First-principles data

cesium triiodide [Pnma], sulfur substitutional on iodine (S(I)) (4-fold site), 1 of 24 replaced / PBEsol / calculated width of the largest electronic gap close to EF: 1.207 eV / calculated energy of the lowest unoccupied state relative to the highest occupied state: 0.323 eV [observed: undoped CsI3 (Pnma): band gap = 1.79 eV (single crystal)]
wurtzite CdS [P63mc], In substituting for Cd, 1 in 18 / PBE / calculated width of the largest electronic gap close to EF: 0.968 eV / calculated energy of the lowest unoccupied state relative to the highest occupied state: 0.000 eV [observed: undoped CdS (wurtzite, P63mc): band gap = 2.45 eV (direct)]
ordered Sn0.5Ge0.5O2 [P-3m1], neutral hydrogen interstitial (H(i)), supercell size: 24 atoms / rVV10 / calculated width of the largest electronic gap close to EF: 1.356 eV / calculated energy of the lowest unoccupied state relative to the highest occupied state: 0.000 eV
ordered Si0.5Ge0.5O2 [Cmmm], -2.25% biaxial strain in the (001) plane, {001} in the parent tetragonal cell / PBE0 / calculated width of the largest electronic gap close to EF: 6.245 eV / calculated energy of the lowest unoccupied state relative to the highest occupied state: 6.245 eV